Simulation summary

orthorhombic Li<sub>3</sub>BiO<sub>4</sub> (Cmmm)
functional: a learned potential, on a structure that the potential relaxed and DFT didn't
volume after relaxation with a machine-learning interatomic potential instead of DFT: 9.99 Å3/atom
energy of formation ΔE<sub>f</sub> from a machine-learned interatomic potential at the geometry optimized with that potential rather than DFT: -1.670 eV atom⁻¹
MLIP energy above competing phases (MLIP-relaxed structure, no DFT relaxation): 42 meV atom⁻¹

trigonal CsNaCu<sub>2</sub>Se<sub>2</sub> (P-3m1)
functional: r2SCAN meta-GGA
volume per atom: 24 Å3/atom

Li2AuBi (P-3m1)
functional: r2SCAN meta-GGA
density: 8.35 g/cm³
atomization energy per atom: 2.66 eV atom⁻¹
density of states at the Fermi energy: 0.185 per eV per atom

cubic antiperovskite Sr<sub>3</sub>PbO
functional: HSE06 hybrid DFT
calculated minimum direct band gap: 0.17 eV

KNaSO4 (P3m1)
functional: HSE06 hybrid DFT
calculated minimum direct band gap: 6.98 eV
density: 2.64 g/cm³
ΔE vs. competing phases: 15 meV atom⁻¹

ferroelectric NaNO<sub>2</sub>
functional: r2SCAN meta-GGA
volume per atom: 13 Å3/atom
measured: volume = 13.92 Å³/atom (diffraction)

CuNbO3 (C2/m)
functional: r2SCAN meta-GGA
volume per atom: 14 Å3/atom
measured: volume = 13.54 Å³/atom (diffraction)

rhombohedral CsAsF<sub>6</sub> (R-3)
functional: an optimally tuned hybrid with spin-orbit coupling
calculated band gap E<sub>g</sub>: 11.7 eV

tetragonal LiCuF<sub>4</sub> (I4/mcm)
functional: r2SCAN meta-GGA
volume per atom: 10 Å3/atom

tetragonal BaScF<sub>5</sub> (P4/nmm)
functional: r2SCAN+rVV10
volume per atom: 14 Å3/atom

cubic RbCu<sub>2</sub>P (Fd-3m)
functional: HSEsol
volume per atom: 30 Å3/atom

tetragonal ScPt<sub>2</sub> (I4/mmm)
functional: r2SCAN meta-GGA
total magnetic moment per atom: 0.0 μB/atom